Simulation summary

| Formula | Space group | Method | Heat of formation [eV/atom] | lab value |
|---|---|---|---|---|
| orthorhombic lead metastannate | Imma, no. 74 | r2SCAN meta-GGA | -1.6 | - |
| orthorhombic Al₄As₂Se₃ | Imm2, no. 44 | r²SCAN+rVV10 | -0.8 | - |
| tetragonal Sn₂OS | P4/nmm, no. 129 | HSE06+D3 | -0.8 | - |
| tetragonal protactinium iridium silicide PaIr₂Si₂ | I4/mmm, no. 139 | r2SCAN meta-GGA | -1.0 | - |
| tetragonal potassium iridium zinc arsenide K₅Ir₄Zn₂As₆ | I4/mmm, no. 139 | r²SCAN+rVV10 | -0.5 | - |
| cubic NiSn₂ intermetallic | Fm3̄m, no. 225 | r²SCAN+rVV10 | -0.2 | - |
| triclinic ordered CuIn₀.₄Al₀.₆O₂ | P1̄, no. 2 | r2SCAN meta-GGA | -1.9 | - |
| LaCu2B2C | I4/mmm | r2SCAN meta-GGA | -0.3 | - |
| monoclinic ordered PdGa₀.₅Al₀.₅ | P2₁, no. 4 | r2SCAN meta-GGA | -0.8 | - |
| cubic cesium thallium chloride CsTl₃Cl₄ | Im3̄m, no. 229 | r²SCAN+rVV10 | -1.5 | - |
| monoclinic YCBr | C2/m, no. 12 | vdW-DF-cx | -1.2 | - |
| Nb3V2Si3 | P63/mcm | r2SCAN meta-GGA | -0.7 | - |
| Li7Mg2Ga7O16 | P2/m | DFT (PBEsol) | -2.1 | - |
| orthorhombic lutetium zirconium fluoride LuZrF₇ | P2₁2₁2, no. 18 | r2SCAN meta-GGA | -4.2 | - |
| hexagonal Pb₅V₃O₁₂Cl | P6₃/m, no. 176 | r²SCAN+rVV10 | -2.1 | - |
| rhombohedral ruthenium silicide RuSi₅₁ | R3, no. 146 | r2SCAN meta-GGA | 0.0 | - |
| Rb3GaAs2 | Ibam | r2SCAN meta-GGA | -0.6 | - |
| cubic LiYSn intermetallic | F4̄3m, no. 216 | DFT (PBE) | -0.5 | - |
| YNiCu | Imm2 | r2SCAN meta-GGA | -0.3 | - |
| cubic terbium aluminum carbide Tb₃AlC | Pm3̄m, no. 221 | r2SCAN meta-GGA | -0.5 | - |
| rhombohedral Sr₃NdNi₄ intermetallic | R3̄m, no. 166 | r2SCAN meta-GGA | -0.1 | - |
| tetragonal calcium tin selenide Ca₃Sn₄Se₇ | I4/mmm, no. 139 | r²SCAN+rVV10 | -1.2 | - |
| trigonal sodium cobalt sulfide NaCoS₂ | P3̄m1, no. 164 | DFT (PBE) | -0.7 | - |
| rhombohedral GeIBr | R3̄m, no. 166 | HSE06+D3 | -0.4 | - |
| trigonal calcium yttrium copper chloride CaYCuCl₆ | P312, no. 149 | r²SCAN+rVV10 | -2.2 | - |
| cotunnite (lead chloride) | Pnma, no. 62 | r²SCAN+rVV10 | -1.4 | formation enthalpy -359 kJ/mol (standard enthalpy quoted from a thermochemical table) |
| hexagonal strontium aluminate | P6₃22, no. 182 | r2SCAN meta-GGA | -3.3 | SrAl2O4 (α, P21): formation enthalpy -2338.9 kJ/mol, or -3.463 eV/atom (298 K) |
| PaIr3B2 | P6/mmm | r2SCAN meta-GGA | -0.2 | - |
| triclinic Cd₂(PO₄)(OH) | P1̄, no. 2 | r²SCAN+rVV10 | -1.8 | - |
| orthorhombic ordered CsI₀.₅Br₀.₅ | Pmma, no. 51 | r²SCAN+rVV10 | -1.9 | - |
| trigonal Ca₂H₃Br | P3̄m1, no. 164 | r2SCAN meta-GGA | -1.1 | - |
| tetragonal cesium calcium antimonide CsCaSb | P4/nmm, no. 129 | r²SCAN+rVV10 | -1.0 | - |